{"compound": "TiCu2Al", "space_group": "P4/mmm", "lab value": "TiCu2Al (Fm-3m): volume = 13.66 Å³/atom (diffraction)", "method": "EAM (force field)", "cell volume per atom [Å^3/atom]": 14.6}
{"compound": "K3NaS2", "space_group": "P-4m2", "method": "MACE-MPA-0 (machine-learned potential)", "cell volume per atom [Å^3/atom]": 32.0}
{"compound": "Al5CoZr", "space_group": "P4/mmm", "method": "AM05", "cell volume per atom [Å^3/atom]": 15.8}
{"compound": "Ir4Mg3Nb", "space_group": "P4/mmm", "method": "DFT (PBEsol)", "cell volume per atom [Å^3/atom]": 14.9}
{"compound": "CN2NbRu2", "space_group": "Amm2", "method": "SevenNet-0 (machine-learned potential)", "cell volume per atom [Å^3/atom]": 10.6}
{"compound": "As2PS3Sc6", "space_group": "C2/m", "method": "HSE06 hybrid DFT", "cell volume per atom [Å^3/atom]": 18.7}
{"compound": "B19 MoRh", "system": "+2.4% uniaxial strain along [010]", "method": "HSE06 hybrid DFT", "cell volume per atom [Å^3/atom]": 14.4}
{"compound": "AlInO6W", "space_group": "P312", "system": "+2% biaxial strain in the (10-10) plane", "method": "PET-OMat-S (machine-learned potential)", "cell volume per atom [Å^3/atom]": 11.2}